Simulation summary

When SbF₃ in Pmmn is calculated with HSE06+D3, the computed band-gap energy is 6.0 eV. Measurements on SbF3 (Ama2) find an optical gap of 4.3 eV (UV-vis-NIR absorption edge). We ran r2SCAN on Pb₆Sb₆S₁₇ in P2₁2₁2 and found that its computed band-gap energy is 1.2 eV. We ran HSE06 on SrPoO3 in R3c and found that its computed band-gap energy is 3.0 eV. We ran HSE06 on Ag₂Te (silver telluride) in P4/nmm (spin polarization neglected) and found that its computed band-gap energy is 1.7 eV. When Ag2Te (P21/c) is measured, the band gap is 0.06 eV. We ran HSE06 on LaOCl in R-3m and found that its computed band-gap energy is 5.5 eV. We ran HSE06 on CuBe₂AlTe₄ (copper beryllium aluminum telluride) in I-4 and found that its computed band-gap energy is 2.4 eV. We ran r2SCAN on Tl₈B₂Se₆BrCl in Cm and found that its computed band-gap energy is 1.7 eV. When the Ra-Pd-Pt compound Ra₂PdPt in P-3m1 is calculated with r2SCAN, the computed band-gap energy is 0.0 eV. We ran r2SCAN on BaAgP in P63/mmc and found that its computed band-gap energy is 0.4 eV. When Cs₂BiGaBr₆ (cesium bismuth gallium bromide) in Fm-3m is calculated with HSE06, the computed band-gap energy is 0.9 eV. When TlInSe2 in R-3m is calculated with r2SCAN, the computed band-gap energy is 0.3 eV. Measurements on TlInSe2 (I4/mcm) find a band gap of 1.21 eV (single crystal, indirect). When K₂Se₃ (potassium selenide) in Cmc2₁ is calculated with G0W0 with spin-orbit coupling, the computed band-gap energy is 2.1 eV. When LuAgCd₂Se₄ (lutetium silver cadmium selenide) in P3m1 is calculated with HSE06, the computed band-gap energy is 1.8 eV. When Y₂MoO₆ (yttrium molybdenum oxide) in I4₁/acd is calculated with HSE06, the computed band-gap energy is 4.0 eV. We ran DD-r2SCANH with spin-orbit coupling on CaHg₂Cl₆ (calcium mercury chloride) in C2/m and found that its computed band-gap energy is 5.5 eV. We ran r2SCAN+rVV10 on α-BaSnP₂O₈ and found that its computed band-gap energy is 4.8 eV. Measurements on it find an optical gap of 3.65 eV (UV absorption edge, UV-Vis absorption). We ran r2SCAN on PdCu3N in Pm-3m and found that its computed band-gap energy is 0.0 eV. We ran r2SCAN on half-Heusler PtMgSb in F-43m and found that its computed band-gap energy is 0.0 eV. When RbAgSe (rubidium silver selenide) in Cmcm is calculated with DD-RSH-CAM with spin-orbit coupling, the computed band-gap energy is 3.4 eV. When Y₃Si₃F₂ in Cmcm is calculated with r2SCAN+rVV10, the computed band-gap energy is 0.0 eV. When Zr₂AgS₃Cl₃ in P31m is calculated with GW (G₀W₀@r2SCAN), the computed band-gap energy is 3.4 eV. When Li₃ScBr₆ (lithium scandium bromide) in C2/m is calculated with r2SCAN, the computed band-gap energy is 3.5 eV. When Sc₃IF₈ in Amm2 is calculated with HSE06, the computed band-gap energy is 3.6 eV. When Tl₄ZrS₄ (thallium zirconium sulfide) in P-1 is calculated with r2SCAN+rVV10, the computed band-gap energy is 1.8 eV.